r²SCAN+U predicts that MnTcO$_3$ (R$\bar{3}$) has a mean atomic volume of 11.3 Å^3/atom. r2SCAN meta-GGA gives Ca$_6$La$_3$Os (P2$_1$/m) a mean atomic volume of 40.9 Å^3/atom. r2SCAN meta-GGA predicts that Lu2YPt2 (R-3) has a mean atomic volume of 23.2 Å^3/atom. r2SCAN meta-GGA predicts that GdMg$_6$Rh$_3$ (P6/mmm) has a mean atomic volume of 19.0 Å^3/atom. r2SCAN meta-GGA gives LaAuCN$_2$ (P2$_1$/m) a mean atomic volume of 17.0 Å^3/atom. r2SCAN meta-GGA predicts that K$_4$As$_2$O$_7$I$_2$ (C2) has a mean atomic volume of 23.8 Å^3/atom. r2SCAN meta-GGA predicts that SrIr$_2$As$_2$ (I4/mmm) (non-spin-polarized) has a mean atomic volume of 20.2 Å^3/atom. r2SCAN meta-GGA predicts that CrF$_2$ (P4$_2$/mnm) has a mean atomic volume of 13.8 Å^3/atom. Experimentally, CrF2 (P21/c) has a volume of 12.96 Å³/atom (diffraction). r2SCAN meta-GGA gives Cu$_3$AcTc$_4$O$_{12}$ (Im$\bar{3}$) a mean atomic volume of 10.9 Å^3/atom. r2SCAN meta-GGA gives LaAu2GaSi (I4mm) a mean atomic volume of 20.2 Å^3/atom. r2SCAN meta-GGA predicts that CsLi$_3$Zn$_2$Se$_4$ (I$\bar{4}$m2) has a mean atomic volume of 23.2 Å^3/atom. r2SCAN meta-GGA gives KIrPtSb$_2$ (P4/nmm) a mean atomic volume of 25.6 Å^3/atom. r²SCAN+rVV10 predicts that CsNbI3 (P63/mmc) has a mean atomic volume of 38.2 Å^3/atom. r2SCAN meta-GGA gives Os2WGe (Fm-3m) a mean atomic volume of 14.7 Å^3/atom. r2SCAN meta-GGA gives BaAg$_2$TiSe$_4$ (Pma2) a mean atomic volume of 30.4 Å^3/atom. r²SCAN+U gives NiZrF$_6$ (R$\bar{3}$) a mean atomic volume of 14.3 Å^3/atom.